ordered Ta0.5Nb0.5Ir3 (space group P-6m2, No. 187), superlattice period 1 + 1; PET-OMat-S (machine-learned potential); volume 15.1 Å^3/atom
NaLiCa2Cl6 (space group R3), 1 + 1 superlattice; GGA-PBEsol; volume 24.3 Å^3/atom
ordered Hf0.5Zr0.5O2 (space group P2_1, No. 4), superlattice period 4 + 4; r²SCAN; volume 11.3 Å^3/atom
HInS (space group P-1, No. 2); rev-vdW-DF2; volume 22.8 Å^3/atom
CrGeO2 (space group R-3m, No. 166); PET-OMat-S (machine-learned potential); volume 12.5 Å^3/atom
FePtAuCu (space group I-4m2); MS1; volume 13.9 Å^3/atom
zirconium nickel germanide (ZrNi2Ge2) (space group I4/mmm, No. 139); GGA-PBEsol; volume 14.5 Å^3/atom
delafossite silver indium oxide (space group R-3m, No. 166); GGA-PBEsol; volume 14.7 Å^3/atom; vs measured: volume 14.63 Å³/atom (diffraction)
Y4Zn2MgAl (space group P4/mmm), 2 + 2 superlattice; r²SCAN; volume 24.1 Å^3/atom
ordered Mg0.25Hg0.25Cd0.5Se (space group I-4, No. 82), superlattice period 1 + 1; BLYP; volume 30.3 Å^3/atom
palladium sulfide (Pd2S) (space group P6_3/mmc, No. 194); r²SCAN; volume 15.9 Å^3/atom
lanthanum zirconium silicide (LaZr2Si) (space group Cmcm, No. 63); r²SCAN; volume 24.9 Å^3/atom
alpha-Ti (space group P63/mmc); LDA; volume 16.1 Å^3/atom; vs measured: volume 17.66 Å³/atom (diffraction)
Zn2SeS (space group P-4m2), 1 + 1 superlattice; PBEsol+D3(BJ); volume 20.1 Å^3/atom
intermetallic RhAuCd2In2 (space group P4mm, No. 99), superlattice period 3 + 3; HSE06; volume 22.3 Å^3/atom
Al2CrMoNb2V2 (space group Pm, No. 6), superlattice period 1 + 1; GGA-PBEsol; volume 14.7 Å^3/atom
MoWCr2Ni2 (space group Pmma), 2 + 2 superlattice; GGA-PBEsol; volume 12.2 Å^3/atom
rock-salt magnesium telluride; r2SCAN-L; volume 25.9 Å^3/atom; vs measured: MgTe (P63mc): volume 32.42 Å³/atom (diffraction)
Y2Si3Ge3 (space group C2/m), 2 + 2 superlattice; r²SCAN; volume 19.9 Å^3/atom
intermetallic PdRu (space group P-6m2, No. 187), superlattice period 3 + 3; r²SCAN; volume 14.2 Å^3/atom
zinc-blende ScN (space group F-43m); SevenNet-0 (machine-learned potential); volume 14.7 Å^3/atom; vs measured: ScN (Fm-3m): volume 11.39 Å³/atom (diffraction)
lanthanum cobalt germanide (LaCoGe3) (space group I4mm, No. 107); GGA-PBEsol; volume 18.1 Å^3/atom; vs measured: volume 18.67 Å³/atom (diffraction)
intermetallic Y2FeAu (space group P4/mmm, No. 123); GGA-PBEsol; volume 20.3 Å^3/atom
Nb2Ta2AlGa (space group P-3m1), 2 + 2 superlattice; GGA-PBEsol; volume 16.6 Å^3/atom